AM05 gives VAu$_{4}$ [No. 12] a density of states within about 0.4 eV of the Fermi energy of 0.793 states/eV per atom and a max. atomic spin moment m$_{s}$ of 2.018 μB. When VAu4 (I4/m) is measured, the ordered moment is 1 μB (for V, pulsed-field magnetization).
DFT-PBEsol gives PbInAsSe [No. 160] an enthalpy of formation of -0.2 eV per atom.
rSCAN predicts that Mg$_{2}$Al$_{2}$S$_{3}$Te$_{2}$ [No. 164] has an average electron effective mass of 0.34 m₀.
DFT-HSE06 gives SrNb$_{2}$O$_{6}$ [No. 162] (-1.6% isotropic strain within the (0001) plane) a theoretical minimum direct band gap of 5.463 eV, a strain-induced change in total energy of 7.921 meV atom⁻¹ and an average of the two in-plane principal stresses (tension taken as positive) of -5.363 GPa. When unstrained SrNb2O6 (P21/c) is measured, the band gap is 4.18 eV (powder, UV-vis diffuse reflectance absorption edge).
DFT-PBEsol gives RuZn [No. 123] (in the unit cell of FeZn) a density of states within about 0.2 eV of the Fermi energy of 1.220 states/eV per atom and a Fermi-surface average of v$_{F}$ of 4.357 10⁵ m/s.
SevenNet-l3i5 (machine-learned potential) predicts that Ga$_{7}$As$_{4}$Sb$_{3}$ [No. 146] has a min. optical phonon freq. at Γ (imag. as negative) of 63.31 cm^-1.
MACE-MPA-0 (machine-learned potential) predicts that In2RuAlO6 [R-3] has a min. optical phonon freq. at Γ (imag. as negative) of 101.2 cm^-1.
optB88-vdW predicts that face-centered cubic Ir has a theoretical band gap of 0.0 eV. Experimentally, Ir (Fm-3m) has a band gap of 0 eV (a metal, no gap).